Simulation summary

AsTe in Fm-3m, +1% uniaxial strain along [001]; PBEsol+SOC; volume 25.2 Å³ per atom
double perovskite Ba2CoWO6; SevenNet-l3i5 (machine-learned potential); volume 14.0 Å³ per atom; vs lab value: volume 13.33 Å³/atom (diffraction)
Pb2ZnO3 in P-3m1; LDA; volume 14.2 Å³ per atom
Ti6Y2N in P-3m1; PBEsol; volume 18.2 Å³ per atom
Cs2NiBrCl5 in I4mm, +1.2% biaxial strain in the (001) plane; PBEsol; volume 29.3 Å³ per atom
MnFe2Pt2Ni5 in P4/mmm; CHGNet 0.3.0 (machine-learned potential); volume 12.3 Å³ per atom
Na2CdGeSe3Te in Cm; SOGGA; volume 27.3 Å³ per atom
C4H7BrINS2 in Cc, P = 6 GPa; r2SCAN+D3(BJ); volume 11.2 Å³ per atom; vs lab value: C4H7BrINS2 (Cc) at ambient pressure: volume 14.56 Å³/atom (293 K, diffraction)
3R-NbS2, P = 1 GPa; vdW-DF-cx; volume 18.5 Å³ per atom
C14H18Br2At2N2 in P-1; r2SCAN+D4; volume 12.4 Å³ per atom
LaCr12 in I4/mmm; PET-OMat-S (machine-learned potential); volume 13.4 Å³ per atom
C28H20F4N6 in P21/m, at 3 GPa; r2SCAN+D3(BJ) (remark: doubtful: the cell isn't fully relaxed); volume 8.6 Å³ per atom; vs lab value: C28H20F4N6 (P21/m) at ambient pressure: volume 10.41 Å³/atom (300 K, diffraction)
MoIr2Co in Cmcm, -0.75% (001) biaxial strain; PBEsol; volume 13.1 Å³ per atom
Zr4Co2NiZn in R-3m; SevenNet-l3i5 (machine-learned potential); volume 16.8 Å³ per atom
In3PAs2 in I-4m2; r²SCAN; volume 27.5 Å³ per atom
mu-phase Ta6Ni7; HSEsol; volume 13.3 Å³ per atom
tetragonal InTe; r²SCAN; volume 33.3 Å³ per atom; vs lab value: InTe (Fm-3m): volume 29.22 Å³/atom (diffraction)
InGaAlN3 in P3m1; PET-MAD-S 1.6 (machine-learned potential); volume 12.4 Å³ per atom
Mo3VS8 in P-6m2, +1.5% (0001) biaxial strain; vdW-DF2; volume 20.6 Å³ per atom
Ta2NbRu3 in P4/mmm, at 20 GPa; r²SCAN; volume 14.8 Å³ per atom
Ru2HfGe2 in I4/mmm; PBEsol; volume 16.2 Å³ per atom
CdCu2I4 in I-42m; HSE06; volume 34.3 Å³ per atom
Nb2Mn3Al in P4/mmm; r²SCAN; volume 15.3 Å³ per atom
C18H10F2N2O4 in P-1, P = 2 GPa; LDA; volume 8.5 Å³ per atom; vs lab value: C18H10F2N2O4 (P-1) at ambient pressure: volume 10.92 Å³/atom (293 K, diffraction)